DFT results

| compound | symmetry | case | theory | remark | result | observed |
|---|---|---|---|---|---|---|
| Ca2PtSe | P4/mmm | - | PBEsol on HSE06 bands + SOC | - | directionally averaged electron mobility at 300 K 271.5 cm²/(V s); in-plane (basal) electron mobility at 300 K 327.4 cm²/(V s); electron mobility along the c axis at 300 K 159.7 cm²/(V s) | - |
| YIr2Al3 | P6/mmm, no. 191 | - | DFT (PBEsol) | - | ρ(300 K) 22.1 micro-ohm cm | - |
| TiSi3C4 | P-4m2, no. 115 | - | GFN1-xTB (tight binding) | - | directional harmonic mean hole mass ⟨1/mh*⟩⁻¹ 1.222 mₑ; G_VRH 85.63 GPa; isotropic Young's modulus in the Voigt–Reuss–Hill (VRH) scheme 222.5 GPa; elastic tensor component C11 362.7 GPa; elastic tensor component C12 75.38 GPa | - |
| Ga2S2BrI | Pmm2, no. 25 | - | r²SCAN+D3(BJ) | doubtful | me* 0.45 mₑ | - |
| TlMgAlCl6 | P312, no. 149 | - | DFT (PBEsol) | - | total (electronic + ionic) dielectric constant 9.1 | - |
| Si5Ge3 | Cm | - | hybrid DFT (HSE06) | - | computed E_gap 0.91 eV | - |
| CsSiTe3 | P-1, no. 2 | - | DFT (r2SCAN) | - | E_f -0.57 eV atom⁻¹ | - |
| In2Ga2AsSb3 | P-4m2 | - | hybrid DFT (HSE06) | doubtful: the gap is so narrow that the bands may be inverted | me* 0.02 mₑ | - |
| SrCu2SiSe2Te2 | C2, no. 5 | - | DFT (PBEsol) | - | bulk modulus K 34 GPa | - |
| hexagonal Ga2S3 | - | (11-20) plane strained biaxially by +2% | DFT (PBEsol) | - | atomic volume 22.0 Å³ per atom | unstrained Ga2S3 (Cc): volume 21.34 Å³/atom (294 K, diffraction) |
| CaMgPb | P4/nmm, no. 129 | under 2 GPa | rMS-RPBEl | - | atomic volume 28.0 Å³ per atom | - |
| Rh3CuAl4 | P4/mmm, no. 123 | - | DFT (PBEsol) | - | lowest zone-center optical phonon frequency (negative if imaginary) 93.81 1/cm | - |